Simulation summary

formula  space group  system  functional  remark  result  experimental value
BaSrCa2Te4  P2/m, no. 10  (10-1) facet, terminated by BaCaTe2 over Te, from the bulk band edges  HSE06 hybrid DFT  -  ionization potential 4.62 eV  -
BaNd2CoO5  Immm, no. 71  (013) facet, terminated by O over O and Nd, from the bulk band edges  HSE06 hybrid DFT  4f levels left out  electron affinity 1.43 eV  -
ordered Cd0.75Zn0.25S  P-43m, no. 215  sulfur-site vacancy  HSE06 hybrid DFT  -  transition level above valence band (+2/0) 1.34 eV; transition level below conduction band (+2/0) 0.99 eV  -
Y2Mo4O15  P21/c  -  r2SCAN meta-GGA  -  calculated band gap 3.76 eV  optical gap 3.5 eV (roughly, from a Tauc plot for an indirect gap, at an unstated temperature, by diffuse reflectance, on a powder)
Ce0.257Zr0.743O2  Fm-3m, no. 225  random-alloy phase  HSE06 hybrid DFT  -  calculated band gap with spin-orbit coupling 3.54 eV  -
ZrAl8C7  R-3m, no. 166  dilute solid solution of rhodium  r2SCAN meta-GGA  it replaces C; with a chemical potential of 0.0 eV for the replaced atom  heat of solution from its element 0.61 eV  -
AgSbTeO6  P-31c, no. 163  (0001) facet, terminated by a half layer of Ag over 3 O  r2SCAN meta-GGA  -  tensile surface stress averaged over directions -0.6 N/m  -
AuS  C2/m, no. 12  -  r2SCAN+rVV10  -  exfoliation energy 25.6 meV/Å²; exfoliation energy 139 meV/atom; layer ionisation energy 6.30 eV  -
wolframite-type MgMoO4  P2/c  (001) surface, ending in O over O, from the bulk band edges  HSE06 hybrid DFT  -  electron affinity 5.13 eV  -
SrVN2  P2_1/c, no. 14  (110) facet, terminated by a half layer of V2N4 over SrV  r2SCAN meta-GGA  -  outer atoms move out from slab middle (V) -0.25 Å  -
Zr3GeO8  I-42m, no. 121  substitutional chlorine impurity at the oxygen site, on the 8i (0.21, 0.21, 0.41) site  r2SCAN with HSE06 band edges  further charges may be stable  unpaired electrons (charge +1) 0.00; unpaired electrons (charge 0) 1  -
Cu2HgSiTeS3  Cm, no. 8  substitutional fluorine impurity at the sulfur site, Wyckoff 4b, (x, y, z) = (0.35, 0.28, 0.21)  r2SCAN with HSE06 band edges  further charges may be stable  transition level above valence band (+1/-1) 0.99 eV; transition level below conduction band (+1/-1) 0.22 eV  -